Computed values

## In<sub>4</sub>NPAs<sub>2</sub> (Cm, No. 8)
PET-OMAD-S (machine-learned potential) results
G<sub>Hill</sub>: 27.92 GPa
E<sub>Hill</sub>: 73.42 GPa
Poisson's ratio (Voigt–Reuss–Hill average): 0.315
estimated Vickers hardness (empirical correlation): 4.215 GPa
speed of sound (longitudinal, polycrystalline): 4.268 km s⁻¹
shear sound speed (polycrystalline): 2.218 km s⁻¹

## MgO (P42/mnm), on the lattice of ZnO
PET-OMat-S (machine-learned potential) results
G<sub>Hill</sub>: 43.36 GPa
E<sub>Hill</sub>: 113.9 GPa
elastic modulus C<sub>11</sub>: 128.2 GPa
elastic modulus C<sub>12</sub>: 83.54 GPa
elastic modulus C<sub>13</sub>: 76.56 GPa
elastic modulus C<sub>33</sub>: 197.0 GPa
measured: unstrained MgO (cubic, Fm-3m): Young's modulus 320 GPa; unstrained MgO (periclase (rocksalt), Fm-3m): shear modulus 130.2 GPa (298 K, adiabatic)

## BaCaZr<sub>2</sub>O<sub>6</sub> (P4/mmm, No. 123)
SevenNet-l3i5 (machine-learned potential) results
G<sub>Hill</sub>: 71.18 GPa
E<sub>Hill</sub>: 184.7 GPa
elastic modulus C<sub>11</sub>: 302.6 GPa
elastic modulus C<sub>12</sub>: 80.20 GPa
elastic modulus C<sub>13</sub>: 73.99 GPa
elastic modulus C<sub>33</sub>: 306.1 GPa

## ScLiF<sub>4</sub> (R-3m, No. 166)
PET-MAD-S 1.6+D3(BJ) (machine-learned potential) results
G<sub>Hill</sub>: 33.88 GPa
E<sub>Hill</sub>: 87.78 GPa
elastic modulus C<sub>11</sub>: 162.2 GPa
elastic modulus C<sub>12</sub>: 58.10 GPa
elastic modulus C<sub>13</sub>: 44.12 GPa
elastic modulus C<sub>33</sub>: 76.76 GPa

## Al3BiAsSb (P3m1)
PET-OMat-S (machine-learned potential) results
G<sub>Hill</sub>: 28.30 GPa
E<sub>Hill</sub>: 71.09 GPa
elastic modulus C<sub>11</sub>: 89.09 GPa
elastic modulus C<sub>12</sub>: 30.02 GPa
elastic modulus C<sub>13</sub>: 24.15 GPa
elastic modulus C<sub>33</sub>: 102.4 GPa

## ordered ZnS<sub>0.8</sub>Te<sub>0.2</sub> (I-4m2, No. 119)
Stillinger-Weber (force field) results
G<sub>Hill</sub>: 26.64 GPa
E<sub>Hill</sub>: 72.61 GPa
elastic modulus C<sub>11</sub>: 159.6 GPa
elastic modulus C<sub>12</sub>: 62.04 GPa
elastic modulus C<sub>13</sub>: 67.63 GPa
elastic modulus C<sub>33</sub>: 99.37 GPa

## RuCuAl4 (I422)
SevenNet-l3i5 (machine-learned potential) results
G<sub>Hill</sub>: 25.40 GPa
E<sub>Hill</sub>: 70.57 GPa
elastic modulus C<sub>11</sub>: 139.7 GPa
elastic modulus C<sub>12</sub>: 117.2 GPa
elastic modulus C<sub>13</sub>: 80.81 GPa
elastic modulus C<sub>33</sub>: 128.0 GPa

## Hf<sub>4</sub>ZrCN<sub>4</sub> (R3m, No. 160)
PET-OMat-S (machine-learned potential) results
G<sub>Hill</sub>: 145.0 GPa
E<sub>Hill</sub>: 362.1 GPa
elastic modulus C<sub>11</sub>: 428.6 GPa
elastic modulus C<sub>12</sub>: 139.3 GPa
elastic modulus C<sub>13</sub>: 156.9 GPa
elastic modulus C<sub>33</sub>: 398.0 GPa

## ordered Cd<sub>0.5</sub>Hg<sub>0.5</sub>Te (P3m1, No. 156)
Stillinger-Weber (force field) results
G<sub>Hill</sub>: 17.09 GPa
E<sub>Hill</sub>: 45.21 GPa
elastic modulus C<sub>11</sub>: 66.63 GPa
elastic modulus C<sub>12</sub>: 31.95 GPa
elastic modulus C<sub>13</sub>: 28.83 GPa
elastic modulus C<sub>33</sub>: 69.61 GPa

## Cs<sub>3</sub>BiSbBr<sub>9</sub> (P3m1, No. 156)
PET-OMAD-S (machine-learned potential) results
G<sub>Hill</sub>: 5.72 GPa
E<sub>Hill</sub>: 14.66 GPa
elastic modulus C<sub>11</sub>: 17.34 GPa
elastic modulus C<sub>12</sub>: 7.52 GPa
elastic modulus C<sub>13</sub>: 7.31 GPa
elastic modulus C<sub>33</sub>: 21.72 GPa

## ordered Sn<sub>0.5</sub>Si<sub>0.5</sub>O<sub>2</sub> (F-43m, No. 216)
PBEsol results
G<sub>Hill</sub>: 22.67 GPa
E<sub>Hill</sub>: 63.63 GPa
elastic modulus C<sub>11</sub>: 124.3 GPa
elastic modulus C<sub>12</sub>: 101.9 GPa
elastic modulus C<sub>44</sub>: 36.23 GPa

## OsFe5Pt2 (Cmmm)
MACE-MPA-0 (machine-learned potential) results
G<sub>Hill</sub>: 80.52 GPa
E<sub>Hill</sub>: 211.9 GPa
Poisson's ratio (Voigt–Reuss–Hill average): 0.316
speed of sound (longitudinal, polycrystalline): 4.713 km s⁻¹
shear sound speed (polycrystalline): 2.446 km s⁻¹
Debye temperature Θ<sub>D</sub> from the average sound velocity: 344.4 K

## Pb2ZrNbO6 (P4/mmm)
SevenNet-0 (machine-learned potential) results
G<sub>Hill</sub>: 58.41 GPa
E<sub>Hill</sub>: 156.2 GPa
elastic modulus C<sub>11</sub>: 232.7 GPa
elastic modulus C<sub>12</sub>: 150.8 GPa
elastic modulus C<sub>13</sub>: 96.05 GPa
elastic modulus C<sub>33</sub>: 291.3 GPa

## MAB phase Mo2AlB2 (Cmmm)
PET-OMat-S (machine-learned potential) results
G<sub>Hill</sub>: 149.4 GPa
E<sub>Hill</sub>: 373.5 GPa
Poisson's ratio (Voigt–Reuss–Hill average): 0.250
speed of sound (longitudinal, polycrystalline): 7.892 km s⁻¹
shear sound speed (polycrystalline): 4.555 km s⁻¹
Debye temperature Θ<sub>D</sub> from the average sound velocity: 675.0 K

## ScAsO4 (I-4)
r2SCAN results
G<sub>Hill</sub>: 6.08 GPa
E<sub>Hill</sub>: 14.78 GPa
elastic modulus C<sub>11</sub>: 26.67 GPa
elastic modulus C<sub>12</sub>: -9.06 GPa
elastic modulus C<sub>13</sub>: 5.07 GPa

## TaSi<sub>2</sub>C<sub>3</sub> (I-4m2, No. 119)
PET-OMat-S (machine-learned potential) results
G<sub>Hill</sub>: 75.50 GPa
E<sub>Hill</sub>: 200.8 GPa
elastic modulus C<sub>11</sub>: 367.6 GPa
elastic modulus C<sub>12</sub>: 63.58 GPa
elastic modulus C<sub>13</sub>: 143.1 GPa
elastic modulus C<sub>33</sub>: 335.7 GPa

## WMoSSe<sub>3</sub> (Pmn2<sub>1</sub>, No. 31)
PET-MAD-S 1.6+D3(BJ) (machine-learned potential) results
G<sub>Hill</sub>: 33.08 GPa
E<sub>Hill</sub>: 78.88 GPa
Poisson's ratio (Voigt–Reuss–Hill average): 0.192

## cubic germanium monotelluride
LDA results
G<sub>Hill</sub>: 48.81 GPa
E<sub>Hill</sub>: 114.3 GPa
elastic modulus C<sub>11</sub>: 176.8 GPa
elastic modulus C<sub>12</sub>: -1.42 GPa
elastic modulus C<sub>44</sub>: 31.86 GPa
measured: GeTe (R3m): shear modulus 20 GPa (resonant ultrasound spectroscopy at room temperature), Young's modulus 50.9 GPa (resonant ultrasound spectroscopy at room temperature)

## titanium dibromide (Fm-3m, No. 225)
PBEsol results
G<sub>Hill</sub>: 25.71 GPa
E<sub>Hill</sub>: 66.65 GPa
largest single-site spin moment (m<sub>max</sub>): 1.603 Bohr magnetons
Poisson's ratio (Voigt–Reuss–Hill average): 0.296
speed of sound (longitudinal, polycrystalline): 4.223 km s⁻¹
shear sound speed (polycrystalline): 2.272 km s⁻¹

## AuCuSn<sub>2</sub> (Pmma, No. 51)
PET-OMat-S (machine-learned potential) results
G<sub>Hill</sub>: 22.18 GPa
E<sub>Hill</sub>: 60.32 GPa

## GeHf<sub>5</sub>N<sub>8</sub> (R-3m, No. 166)
PET-MAD-S 1.6 (machine-learned potential) results
G<sub>Hill</sub>: 93.89 GPa
E<sub>Hill</sub>: 246.7 GPa
elastic modulus C<sub>11</sub>: 393.4 GPa
elastic modulus C<sub>12</sub>: 152.3 GPa
elastic modulus C<sub>13</sub>: 136.0 GPa
elastic modulus C<sub>33</sub>: 357.3 GPa

## ordered Ta<sub>0.4</sub>Nb<sub>0.6</sub>P (R-3m, No. 166)
PET-OMAD-S (machine-learned potential) results
G<sub>Hill</sub>: 67.48 GPa
E<sub>Hill</sub>: 179.3 GPa
elastic modulus C<sub>11</sub>: 246.7 GPa
elastic modulus C<sub>12</sub>: 131.0 GPa
elastic modulus C<sub>13</sub>: 143.4 GPa
elastic modulus C<sub>33</sub>: 241.7 GPa

## B<sub>3</sub>Al<sub>2</sub>As<sub>5</sub> (C2, No. 5)
MACE-MPA-0 (machine-learned potential) results
G<sub>Hill</sub>: 41.49 GPa
E<sub>Hill</sub>: 106.8 GPa
Poisson's ratio (Voigt–Reuss–Hill average): 0.286
estimated Vickers hardness (empirical correlation): 6.265 GPa
speed of sound (longitudinal, polycrystalline): 5.603 km s⁻¹
shear sound speed (polycrystalline): 3.065 km s⁻¹

## Mg<sub>2</sub>LiPd<sub>3</sub>In<sub>2</sub> (P-4m2, No. 115)
MACE-MPA-0 (machine-learned potential) results
G<sub>Hill</sub>: 31.39 GPa
E<sub>Hill</sub>: 83.33 GPa
elastic modulus C<sub>11</sub>: 143.5 GPa
elastic modulus C<sub>12</sub>: 29.88 GPa
elastic modulus C<sub>13</sub>: 69.86 GPa
elastic modulus C<sub>33</sub>: 98.66 GPa